Formula & Symmetry & Case & experiment & Functional & Result \\
\hline
ordered GaAs$_{0.5}$Sb$_{0.5}$ & P3m1 & - & - & r2SCAN+rVV10 & cell volume per atom 25.5 Å^3/atom \\
Pd$_{7}$Y & Fm-3m & - & - & DFT-HSE06 & ΔH$_{f}$ -0.57 eV/atom \\
AlSc$_{3}$N & Pm-3m & - & - & HISS+SOC & cell volume per atom 16.9 Å^3/atom \\
TeO$_{2}$ & Fdd2 & -1% uniaxial strain along [010] & unstrained TeO2 (P41212): refractive index = 2.27 (at 633 nm) & HSE06+BSE & E$_{X}$ (lowest bright state) 4.546 eV; n at 589 nm including e–h interaction 2.314 \\
AgCu$_{3}$Ba$_{2}$O$_{4}$ & C2/m & at 1.5 GPa & - & DFT-HSE06 & cell volume per atom 16.8 Å^3/atom \\
HfHgLaAs$_{3}$ & P2$_{1}$/m & - & - & DFT-PBEsol & cell volume per atom 22.3 Å^3/atom \\
VTe$_{2}$ & P-3m1 & on the lattice of SnTe2 & - & rVV10 & DOS near E$_{F}$ (about ±0.2 eV) 1.778 states/eV per atom; avg. Fermi velocity v$_{F}$ 1.922 10⁵ m/s; DOS spin polarization near E$_{F}$ 68.62 %; largest atomic spin magnetic moment 1.996 μ_B \\
BeCsBr$_{3}$ & Cmc2$_{1}$ & - & - & DFT-r2SCAN & average electron effective mass 0.36 m_e \\
CdBaO$_{2}$ & R-3m & - & - & DFT-PBEsol & bulk modulus B$_{0}$ 100 GPa \\
AuCs$_{3}$Br$_{2}$ & I4/mmm & on the lattice of Cs3AuI2 & - & DD-RSH-CAM & calculated band gap 4.81 eV \\
In$_{2}$CdZn$_{3}$P$_{2}$N$_{8}$ & P1 & - & - & DFT-PBEsol & lowest optical-branch frequency at the BZ center (negative for an imaginary mode) 96.63 1/cm \\
MgHg$_{4}$S$_{4}$Te & Imm2 & - & - & DFT-HSE06 & ΔH$_{f}$ -0.49 eV/atom \\
LiPd$_{7}$ & Fm-3m & - & - & PBEsol+DMFT & calculated band gap 0.00 eV \\
Ca4PBiBr2 & P2/m & - & - & DFT-r2SCAN & calculated band gap 1.08 eV \\
FeIr5 & Cmmm & -1.2% uniaxial strain along [100] & - & DFT-HSE06 & cell volume per atom 13.8 Å^3/atom \\
Mg2Si & Fm-3m & - & volume = 21.34 Å³/atom (diffraction) & DFT-HSE06 & cell volume per atom 21.1 Å^3/atom \\
CoAl2 & Cmcm & - & - & BEEF-vdW & cell volume per atom 13.0 Å^3/atom \\
VFeP & P63/mmc & - & - & DFT-r2SCAN & cell volume per atom 11.1 Å^3/atom \\
RbO$_{2}$Cl & Cmcm & +5.4% shear strain between [001] and [100] & - & PBEsol+D3(BJ) & ⟨ε$_{∞}$⟩ 2.709; mean long-wavelength refractive index 1.646 \\
Ba3Ca & P-6m2 & - & - & DFT-PBEsol & ΔH$_{f}$ 0.04 eV/atom \\
SnZnCu$_{2}$S$_{2}$Te$_{2}$ & Fmm2 & at 8 GPa & - & DFT-r2SCAN & lowest optical-branch frequency at the BZ center (negative for an imaginary mode) 35.07 1/cm \\
Cu$_{3}$CsS$_{2}$ & C2/m & on the lattice of TlCu3S2 & - & DFT-r2SCAN & lowest optical-branch frequency at the BZ center (negative for an imaginary mode) 22.53 1/cm \\
CrPb$_{2}$O$_{4}$ & I4/mmm & on the lattice of Ba2CrO4 & - & DFT-r2SCAN & calculated band gap 0.00 eV \\
MgSiPSb & Cc & - & - & PBEsol+SOC & harmonic average of the effective mass of holes over crystal directions 0.245 m_e \\